DFT results

At the HSE06+D3 level, C4H4Br2 [P-1] shows a calculated VBM–CBM gap of 3.72 eV.
According to HSE06 hybrid DFT, InCuGeS3 [Ama2] has a calculated E<sub>g</sub> (direct) of 1.613 eV.
According to r2SCAN+rVV10, K5AgO2Se [P4/mmm] (+2% uniaxial strain along [001], other dimensions held) (remark: doubtful) has a m<sub>e</sub>* of 1.15 m0.
According to TM, Ti2CdBr4 [C2/m] (remark: doubtful: it includes the strain energy of another functional's geometry) has a formation energy of -1.03 eV/atom.
At the HSE06 hybrid DFT level, V3Co [Pm-3n] (-2% biaxial strain in the (110) plane) shows an average volume per atom of 11.8 Å³/atom.
According to PET-MAD-S 1.6 (machine-learned potential), rhombohedral CdPb<sub>3</sub>SnTe<sub>5</sub> [R-3m] (R3m-type order, 14% pairs of dissimilar atoms) has a v<sub>t</sub> (polycrystal) of 1.381 km/s and a θ<sub>D</sub> from elastic constants of 143.7 K.
According to r2SCAN meta-GGA, cubic Mo<sub>3</sub>Ti [Fm-3m] (+1% (111) biaxial strain) has an average DOS within approximately ±0.2 eV of the Fermi level of 0.788 states/eV per atom, a Fermi velocity averaged over the Fermi surface of 5.668 10⁵ m/s, a strain energy of 2.196 meV/atom and a half-trace of the in-plane stress tensor (compression negative) of 2.557 GPa.
According to r2SCAN+D3(BJ), triclinic C<sub>7</sub>H<sub>11</sub>NO<sub>5</sub> [P-1] ([010] axis strained uniaxially by +2%) has a unit-cell edge length a of 6.594 Å, a b of 7.140 Å, a length of lattice vector c of 9.664 Å, a mass per unit volume of 1.514 g/cm^3, an avg. NN distance r<sub>NN</sub> of 1.093 Å and a minimum distance from C to its nearest neighbors of 1.079 Å.
At the DFT (PBEsol) level, trigonal BrO<sub>6</sub>SrTl [P312] shows a wavenumber of the lowest-lying optical phonon at the Brillouin zone centre (negative if imaginary) of 31.65 cm-1.
According to DFT (PBEsol), hexagonal SiP<sub>2</sub>O<sub>7</sub> (silicon diphosphate) [P6<sub>3</sub>/m] has an average volume per atom of 11.7 Å³/atom. Measurements on SiP2O7 (P21/c) find a volume of 11.01 Å³/atom (diffraction).
At the HSE06 hybrid DFT level, tetragonal CrPdPtRh [P4mm] (-1.5% (100) biaxial strain) shows an average DOS within approximately ±0.4 eV of the Fermi level of 0.539 states/eV per atom and a max. atomic spin moment m<sub>s</sub> of 3.149 μ_B.
At the HSE06 hybrid DFT level, HgSb2SeSCl2 [Cm] shows a unit-cell edge length a of 15.22 Å, a b of 3.922 Å, a length of lattice vector c of 7.687 Å, a mass per unit volume of 4.771 g/cm^3, an avg. NN distance r<sub>NN</sub> of 2.742 Å and a lattice angle β of the conventional cell of 108.3 degrees.
According to M06-HF, alpha-BaCu<sub>2</sub>Se<sub>2</sub> (-1.5% (001) biaxial strain) has a calculated E<sub>g</sub> (direct) of 6.916 eV and a median energy of optical transitions of 11.39 eV. In experiments on unstrained BaCu2Se2 (Pnma), the band gap is 1.8 eV (powder, 295 K, diffuse reflectance).
At the r2SCAN meta-GGA level, beta-silver gallate (+1% (100) biaxial strain) shows an average volume per atom of 13.7 Å³/atom. When unstrained AgGaO2 (Pna21) is measured, the volume is 13.59 Å³/atom (293 K, diffraction).
At the PBEsol0 level, orthorhombic BaO<sub>6</sub>PbSn<sub>2</sub> [Amm2] shows a calculated E<sub>g</sub> (direct) of 3.432 eV.
According to r2SCAN meta-GGA, tetragonal CuMnSi<sub>4</sub>V<sub>10</sub> [I-42m] has a calculated VBM–CBM gap of 0.00 eV.